Simulation summary

With SevenNet-l3i5 (machine-learned potential), we obtain for Ag2Cu2O3 (I41/amd) a V/N of 13.8 Å^3/atom. In the lab, Ag2Cu2O3 (I41/amd) shows a volume of 13.22 Å³/atom (diffraction).
With TM, we obtain for Ni5GeSi (P4/mmm) a V/N of 11.4 Å^3/atom.
With DFT (r2SCAN), we obtain for CoAl5 (P-62m) a V/N of 14.2 Å^3/atom.
Calculations on LuPo (R-3m) with TM yield a V/N of 29.5 Å^3/atom. Experiment gives LuPo (Fm-3m) a volume of 29.20 Å³/atom (diffraction).
Calculations on La4In3 (R-3) with HISS yield a V/N of 31.9 Å^3/atom.
Calculations on La2Ni4Al3Si (P-4m2) with PET-OMat-S (machine-learned potential) yield a V/N of 17.3 Å^3/atom.
Calculations on CoRu5Sn6 (C2/m) (+2.4% biaxial strain in the (001) plane) with CHGNet 0.3.0 (machine-learned potential) yield a V/N of 19.8 Å^3/atom.
With DFT-PBEsol, we obtain for Pb3SnTe3S (Cm) a V/N of 30.8 Å^3/atom.
Calculations on Ba3CaAg4Se2Te2F4 (I4mm) (+2.4% biaxial strain in the (001) plane) with hybrid DFT (HSE06) yield a V/N of 23.4 Å^3/atom.
With r²SCAN+D3(BJ), we obtain for C8H10S4 (P21) a V/N of 11.3 Å^3/atom.
With DFT-PBEsol, we obtain for NiAu5In4 (C2/m) a V/N of 19.9 Å^3/atom.
With PET-OMat-S (machine-learned potential), we obtain for Ruddlesden-Popper Sr2TiO4 (I4/mmm) (+4.5% uniaxial strain along [110]) a V/N of 14.3 Å^3/atom. Experiment gives unstrained Sr2TiO4 (I4/mmm) a volume of 13.58 Å³/atom (diffraction).
With rVV10, we obtain for C14H4Br10 (P-1) a V/N of 17.1 Å^3/atom. In the lab, it shows a volume of 17.65 Å³/atom (273 K, diffraction).
With CHGNet 0.3.0 (machine-learned potential), we obtain for Ta5W3 (R32) a V/N of 17.7 Å^3/atom.
Calculations on Ir2InB (Cmcm) with DFT-PBEsol yield a V/N of 13.6 Å^3/atom.
Calculations on KHf3O2 (Immm) with DFT (r2SCAN) yield a V/N of 17.6 Å^3/atom.
Calculations on In3Al4AsBi6 (R3m) (+1.6% uniaxial strain along [0001]) with PET-OMat-S+D3(BJ) (machine-learned potential) yield a V/N of 33.7 Å^3/atom.
With DFT-PBEsol, we obtain for Y8Te3 (R-3m) (at 8 GPa) a V/N of 26.7 Å^3/atom.
Calculations on C8H12S4 (P-1) with PET-OMat-S+D3(BJ) (machine-learned potential) yield a V/N of 10.6 Å^3/atom.
With GFN1-xTB (tight binding), we obtain for Nb11Ta (Cmmm) (at 3 GPa) a V/N of 18.4 Å^3/atom.
With rev-vdW-DF2, we obtain for MgSe2 (P63/mmc) (remark: doubtful: the cell's symmetry or starting geometry may have kept it from a lower structure) a V/N of 22.6 Å^3/atom.
With DFT (LDA), we obtain for Mg2SnTe3 (P-3m1) a V/N of 26.8 Å^3/atom.
Calculations on Ga6As3Sb2Bi (C2/m) with DFT-PBEsol yield a V/N of 21.3 Å^3/atom.
With PET-OMat-S (machine-learned potential), we obtain for Ti2PdNiSi4 (Pm) (-3.6% uniaxial strain along [010]) a V/N of 14.0 Å^3/atom.